First-principles data

We ran r2SCAN+rVV10 on InGe₂Te (P3̄m1, no. 164) and found that its formation energy is -0.2 eV per atom.
When Cu₂BaGeTe₄ (Ama2, no. 40) is calculated with r2SCAN+rVV10, the formation energy is -0.5 eV per atom.
We ran r2SCAN on monoclinic Ga2S3 (Cc) and found that its formation energy is -0.8 eV per atom. Measurements on it find a formation enthalpy of -516 kJ/mol (298 K, thermochemical tables).
When SnZn₂SiP₄ (I4̄, no. 82) is calculated with HSE06+D3, the formation energy is -0.3 eV per atom.
When BiInCs₂ (I4₁cd, no. 110) is calculated with r2SCAN+rVV10, the formation energy is -0.4 eV per atom.
We ran r2SCAN+rVV10 on InHf₃C (Pm3̄m, no. 221) and found that its formation energy is -0.6 eV per atom.
We ran r2SCAN+rVV10 on In6Ga2SeS7 (P1) and found that its formation energy is -0.7 eV per atom.
We ran HSE06 on CuGeSiBAs₄ (I4̄, no. 82) and found that its formation energy is 0.0 eV per atom.
When AlGeTaO₆ (P4₂nm, no. 102) is calculated with r2SCAN, the formation energy is -2.7 eV per atom.
We ran r2SCAN+rVV10 on alpha-MgCl2 (R-3m) and found that its formation energy is -2.2 eV per atom. As measured, it has a formation enthalpy of -641.32 kJ/mol (298.15 K).
We ran r2SCAN+rVV10 on AlZnSbTe (R3m, no. 160) and found that its formation energy is -0.4 eV per atom.
We ran r2SCAN on GeSeS (P2₁/c, no. 14) and found that its formation energy is -0.4 eV per atom.
We ran r2SCAN+rVV10 on SnCs₂GeTe₄ (P2₁/c, no. 14) and found that its formation energy is -0.7 eV per atom.
We ran r2SCAN on MgY₃ (R3̄m, no. 166) and found that its formation energy is 0.0 eV per atom.
We ran r2SCAN on Zr₄ScB₄C₃ (P3̄m1, no. 164) and found that its formation energy is -1.0 eV per atom.
When bismuth oxyselenide (Bi₂O₂Se) (I4/mmm, no. 139) is calculated with HSE06, the formation energy is -0.9 eV per atom. As measured, it has a formation enthalpy of -437.7 kJ/mol (298 K, temperature dependence of measured decomposition pressure).
We ran r2SCAN on Rb₃C₆F₂ (P3̄m1, no. 164) and found that its formation energy is -1.1 eV per atom.
When Sn₂CsI₅ (C2/m, no. 12) is calculated with r2SCAN+rVV10, the formation energy is -0.8 eV per atom.
We ran r2SCANh on WNbLiO₆ (R3, no. 146) and found that its formation energy is -2.5 eV per atom.
When Al₂CuRe (P4/mmm, no. 123) is calculated with r2SCAN, the formation energy is -0.2 eV per atom.
We ran r2SCAN+rVV10 on PH₂F₆B (P1, no. 1) and found that its formation energy is -2.2 eV per atom.
We ran r2SCAN+U on V₆Si₂O₁₃ (P1̄, no. 2) and found that its formation energy is -2.7 eV per atom.
When Zn₅Te₄S (Imm2, no. 44) is calculated with r2SCAN+rVV10, the formation energy is -0.6 eV per atom.
When VWO4 (I41md) is calculated with r2SCAN+U, the formation energy is -2.3 eV per atom.
When SnTa₂Hf (P4₂/mmc, no. 131) is calculated with r2SCAN, the formation energy is -0.1 eV per atom.
When RbBiInF6 (F-43m) is calculated with r2SCAN, the formation energy is -2.5 eV per atom.
When Zn₂Pt₄Ca₂Sr₃P₆ (P3̄m1, no. 164) is calculated with r2SCAN, the formation energy is -1.1 eV per atom.
We ran r2SCAN on Ga₃In₂Zn₃Cd₂As₅S₅ (Pmm2, no. 25) and found that its formation energy is -0.6 eV per atom.
We ran r2SCAN on Ru₃HfC (Pm3̄m, no. 221) and found that its formation energy is -0.4 eV per atom.
We ran r2SCAN on Ir₂Pt₈Te₃Se₁₇ (Pm, no. 6) and found that its formation energy is -0.4 eV per atom.
We ran r2SCAN+rVV10 on Pt₂LuK (R3̄m, no. 166) and found that its formation energy is -0.5 eV per atom.
We ran r2SCAN+rVV10 on MgZnSi2P4 (Pc) and found that its formation energy is -0.4 eV per atom.